Computed values

Formula  Symmetry  Method  Calculated energy band gap [eV]  experimental value
GaRbTe₂  I4/mcm  HSE06  1.66  -
luzonite Ga3AlAs4  P-43m  HSE06  1.74  Ga0.75Al0.25As (alloy, F-43m): band gap 1.81 eV (film, 300 K, direct, reflectivity)
NiFe₄₇Ge₁₆  I4/mmm  r2SCAN  0.00  -
K2BaTa2O7  I4/mmm  r2SCAN  2.58  -
MoCrCa₂O₆  C2/m  r2SCAN+U  0.74  -
AuGaS2  P3m1  HSE06 with spin-orbit coupling  1.06  -
MgSr₃GeN₄  Pnna  evGW0  2.96  -
CdCe₂Sb₄  P-4m2  r2SCAN+rVV10  0.00  -
Sc4Ti3O12  P-1  TASK  3.67  -
Hg₂AgRb₂Cl₈  C2/m  HSE06  1.67  -
TlAg7Zn16Ga8S32  I-42m  r2SCANh  1.71  -
monoclinic Mo₂ZrO₈  C2/c  G0W0 with spin-orbit coupling  4.79  -
ordered ZnSn₀.₅Si₀.₅N₂  Pc  HSE06  2.92  -
ZnGd₃O  Pm-3m  r2SCAN  0.00  -
skippenite (Bi2TeSe2)  R-3m  r2SCAN+D4  1.04  Bi2TeSe2 (alloy, R-3m): band gap 0.25 eV (ARPES at 10-80 K)
CaMg15Ge8Si8N32  P1  r2SCANh  3.79  -
MgSn₇S₈C₈N₈F₈  Cm  HSE06+D3  3.67  -
Nb₆SrK₂Cl₁₈  R-3  HSE06  1.64  -
La₃SbS₆  Cmc2₁  an optimally tuned hybrid with spin-orbit coupling  2.21  -
KGe₂N₃  Cmc2₁  evGW0  3.79  -
AlS  R-3m  HSE06  2.12  -
Sn5Te6  R-3m  HSE06  0.00  -
Ca₂MgC₃O₉  P-3c1  HSE06  6.99  -
AlCdSbTe  R3m  r2SCANh  1.93  -
Zn3Te2S  Cc  HSE06  2.35  -
SnLa₄Te₃  I4/mmm  r2SCAN+rVV10  0.00  -
W₈Ti  I4/mmm  r2SCAN  0.00  -
NaAg7B24O40  P1  r2SCANh  3.81  -
monoclinic MoY₂O₆  -  evGW0  4.51  -
Hf9Mo4Si  P63/mmc  r2SCAN  0.00  -
TiNb2N  P4/nmm  HSE06  0.00  -
TlNi3Se3  R-3  r2SCAN  0.00  -